Simulation summary

In3Ga4SbAs6 [Cm], +1% biaxial strain in the (001) plane / HSE06 / computed smallest direct gap 0.269 eV
Al3 B4 N7 [R3m], uniaxial strain ∥ [11-20]: +1% / r2SCAN / lattice constant c 48.20 Å / density 3.338 g/cm³ / mean distance to the nearest neighbour 1.615 Å / shortest distance from B to its first shell of neighbours 1.519 Å / longest distance from B to its first shell of neighbours 1.724 Å / mean transverse strain -0.222 %
La1 Mo1 O6 Sb1 [P312] / PBE0 / computed band gap 2.4 eV
Au1 Cu4 Ni2 [P-1] / PET-OMat-S (machine-learned potential) / shear modulus (Hill average) 50.81 GPa / Young's modulus (Hill average) 137.8 GPa / Poisson's ratio (Hill average) 0.356 / longitudinal speed of sound in a polycrystal 4.562 km/s / transverse speed of sound in a polycrystal 2.158 km/s / elastic Debye temperature 312.7 K
Al1 In2 P3 [I4/mmm] / BLYP / density of states within about 0.2 eV of the Fermi level 0.471 states/eV per atom
stillwellite-type lead borophosphate, under 3 GPa / r²SCANh / computed smallest direct gap 6.122 eV
Co1 Cu4 Ta1 [F-43m] / PBEsol / Poisson's ratio (Hill average) 0.329 / longitudinal speed of sound in a polycrystal 5.280 km/s / transverse speed of sound in a polycrystal 2.668 km/s / elastic Debye temperature 388.4 K
Ba1 Ir1 La2 [R-3m], +1% isotropic strain within the (0001) plane / PET-OMat-S (machine-learned potential) / volume 42 Å³ per atom
Hg1 Na2 S1 Se3 Sn1 [Cm] / optB88-vdW / computed band gap 0.2 eV
Sc8AsP3S4 [R-3m] / PBEsol / lowest optical phonon at the zone centre (negative if imaginary) 125.9 cm⁻¹
Pb2 S6 Sn3 Zn1 [C2/m] / r2SCAN (remark: doubtful: it includes the strain energy of another functional's geometry) / formation energy -0.5 eV per atom
Bi1 K1 Na2 [Pmmn] / r2SCAN (remark: doubtful) / hole mass (harmonic mean over directions) 0.154 m_e
Fe4 Mn1 Ni1 Pt4 [P4mm] / PBEsol / formation energy -0.2 eV per atom
rhombohedral sodium nickel dioxide / r2SCAN / volume 10 Å³ per atom [experimental value: NaNiO2 (C2/m): volume 9.98 Å³/atom (diffraction)]
SmZn2Ge2 [I4/mmm] / PBEsol / density of states within about 0.2 eV of the Fermi level 2.187 states/eV per atom / spin polarisation near the Fermi level 80.64 % / largest spin moment on one atom 5.485 μB
Cu3 P1 S1 Se3 [Cm] / PET-OMAD-S (machine-learned potential) / volume 19 Å³ per atom